First-principles data

## rock-salt CoO (Fm-3m)
PBE+U results
wavenumber of the strongest IR band: 332 cm-1
band strength A of the most intense infrared absorption: 787 km/mol per formula unit
total IR intensity per unit volume: 61.93 km/mol per Å³
fraction of the total IR intensity in the strongest line: 64 %
highest zone-centre vibrational wavenumber excluding the longitudinal-optical (LO) shift: 332 cm-1
lab value: highest zone-centre phonon = 336 cm⁻¹ (at room temperature, by infrared reflectivity, on a single crystal)

## OH2SeCl2 (P1)
r²SCAN+D4 results
wavenumber of the strongest IR band: 3572 cm-1
band strength A of the most intense infrared absorption: 1421 km/mol per formula unit
total IR intensity per unit volume: 30.27 km/mol per Å³
highest zone-centre vibrational wavenumber excluding the longitudinal-optical (LO) shift: 3652 cm-1

## SnIrS (P21/c)
PBEsol results
wavenumber of the strongest IR band: 172 cm-1
band strength A of the most intense infrared absorption: 233 km/mol per formula unit
total IR intensity per unit volume: 17.79 km/mol per Å³
fraction of the total IR intensity in the strongest line: 24 %
highest zone-centre vibrational wavenumber excluding the longitudinal-optical (LO) shift: 428 cm-1

## NaScS2 (Fd-3m)
r2SCAN results
wavenumber of the strongest IR band: 217 cm-1
band strength A of the most intense infrared absorption: 1815 km/mol per formula unit
total IR intensity per unit volume: 27.87 km/mol per Å³
highest zone-centre vibrational wavenumber excluding the longitudinal-optical (LO) shift: 330 cm-1

## BaIn2SiS6 (P1)
r²SCAN+rVV10 results
wavenumber of the strongest IR band: 531 cm-1
band strength A of the most intense infrared absorption: 502 km/mol per formula unit
total IR intensity per unit volume: 14.09 km/mol per Å³
fraction of the total IR intensity in the strongest line: 14 %
highest zone-centre vibrational wavenumber excluding the longitudinal-optical (LO) shift: 538 cm-1

## cesium protactinium sulfide CsPaS₃ (Pm-3m)
r²SCAN+rVV10 results
wavenumber of the strongest IR band: 273 cm-1
band strength A of the most intense infrared absorption: 4605 km/mol per formula unit
total IR intensity per unit volume: 39.94 km/mol per Å³
fraction of the total IR intensity in the strongest line: 79 %
highest zone-centre vibrational wavenumber excluding the longitudinal-optical (LO) shift: 273 cm-1

## Pd₅Br₂Cl₈ (C2/m)
r²SCAN+rVV10 results
wavenumber of the strongest IR band: 318 cm-1
band strength A of the most intense infrared absorption: 423 km/mol per formula unit
total IR intensity per unit volume: 2.37 km/mol per Å³
fraction of the total IR intensity in the strongest line: 51 %
highest zone-centre vibrational wavenumber excluding the longitudinal-optical (LO) shift: 336 cm-1

## radium gallium tantalum oxide Ra₂GaTaO₆ (Fm-3m)
r2SCAN results
wavenumber of the strongest IR band: 169 cm-1
band strength A of the most intense infrared absorption: 6332 km/mol per formula unit
total IR intensity per unit volume: 81.09 km/mol per Å³
fraction of the total IR intensity in the strongest line: 57 %
highest zone-centre vibrational wavenumber excluding the longitudinal-optical (LO) shift: 741 cm-1